Computed values

formula, space group, system, theory, cell volume per atom [Å³/atom], measured
Zr5Ti3Co2Ag6, I4mm, at 2.5 GPa, PBEsol, 16.8, -
ordered Sr0.5Ca0.5NbO3, I-42m, -, MACE-MPA-0 (machine-learned potential), 13.1, -
CI3F, Pnma, under 4.5 GPa, HSE06+D3(BJ), 24.7, -
Zn7CuO8, P4/mmm, -2% biaxial strain in the (110) plane, r2SCAN, 9.5, -
δ-tungsten mononitride, P-6m2, -, r2SCAN, 10.2, volume = 10.23 Å³/atom (diffraction)
Cd3SeTe2, C222, -, r2SCAN, 29.5, -
In2Al4As5Sb, P3m1, -, r2SCAN, 25.7, -
C48H26N20, P-1, under 1.5 GPa, r²SCAN+D3(BJ), 9.7, "C48H26N20 (P-1) at ambient pressure: volume = 10.90 Å³/atom (200 K, diffraction)"
AgAlSTe, C2, I212121 ordered phase, r2SCAN, 25.6, -
FeCoPdNi, P2/m, +0.5% biaxial strain in the (001) plane, PBEsol, 12.0, -
ordered Ir3In0.5Al0.5, P4/mmm, -, r2SCAN, 14.8, -
Lu3O4Br, P4/mmm, -, r2SCAN, 16.4, -